Computed values

* CuO (cupric oxide) (I4₁/acd, tetragonal): r2SCAN+U volume 9.7 Å³/atom; vs observed: CuO (C2/c): volume 9.85 Å³/atom (diffraction)
* Ca6 N14 Ta5 Ti3 (P2/m, monoclinic): r2SCAN density 7.60 g/cm³, energy above competing phases 37 meV/atom, cohesive energy 6.29 eV/atom, states at Fermi level 0.30 per eV per atom
* Lu3BiMo2O12 (C2): r2SCAN+U shear modulus 49 GPa, Young's modulus 128 GPa
* Be1 O8 Si2 Zn3 (R3, rhombohedral): r2SCAN bulk modulus 146 GPa
* B8 Mg1 Sc3 (P6/mmm, hexagonal): r2SCAN energy above competing phases 4 meV/atom, cohesive energy 6.00 eV/atom, states at Fermi level 0.21 per eV per atom
* HgIn₂Se₄ (mercury indium selenide) (I4̄2m, tetragonal): r2SCAN+rVV10 volume 28.3 Å³/atom; vs observed: HgIn2Se4 (I-4): volume 28.00 Å³/atom (diffraction)
* O3 S1 Sn4 (R3, rhombohedral): HSE06, on the structure from r2SCAN+rVV10, of the electrons alone, at long wavelengths birefringence in HSE06 0.291, refractive index in HSE06 2.800
* Co1 Ni4 Ta2 (C2/m, monoclinic), start: r²SCAN: G₀W₀@r2SCAN lifetime of electrons at 2 eV by G0W0 9.0 fs, inelastic mean free path of electrons at 2 eV by G0W0 2.0 nm, lifetime of holes at 2 eV by G0W0 4.0 fs, inelastic mean free path of holes at 2 eV by G0W0 0.6 nm, inelastic mean free path of electrons at 5 eV by G0W0 1.0 nm
* Pd2 Zn1(1 1 0) surface (I4/mmm, tetragonal): LDA work function 5.27 eV
* Ca1 H1 Si1 Zn1 (P4/nmm, tetragonal): r2SCAN shear modulus 33 GPa, Young's modulus 81 GPa
* vacancy-ordered double perovskite cesium tellurium bromide (Fm3̄m, cubic): HSE06 calculated band gap 2.51 eV; vs observed: optical gap 1.9 eV (powder, absorption edge)
* F3 Mo2 O15 W4 (P3̄m1, trigonal): PBEsol density 5.97 g/cm³, energy above competing phases -20 meV/atom, states at Fermi level 0.16 per eV per atom